Simulation summary

[PET-OMat-S (machine-learned potential)] RuCo₃Si₈ (space group Cmmm): incompressibility = 167 GPa
[SevenNet-0 (machine-learned potential)] Ag3Pd3Sn2 (space group Pm): incompressibility = 95 GPa
[PBEsol] CuPt-ordered Ga₂PAs: incompressibility = 77 GPa
[r2SCAN] diamond cubic Sn: incompressibility = 43 GPa [measured: bulk modulus 43 GPa (diamond cubic (alpha))]
[MACE-MPA-0 (machine-learned potential)] V3PdCd8 (space group P4/mmm) (remark: not the ground state): incompressibility = 70 GPa
[PBE+D3(BJ)] HfPt₃S₈ (space group C2/m), on the lattice of HfPt3Se8: incompressibility = 19 GPa
[PBE] CdHgZnTe₃ (space group P3m1): incompressibility = 36 GPa
[MACE-MPA-0 (machine-learned potential)] HfTiN₂ (space group P4/mmm): incompressibility = 267 GPa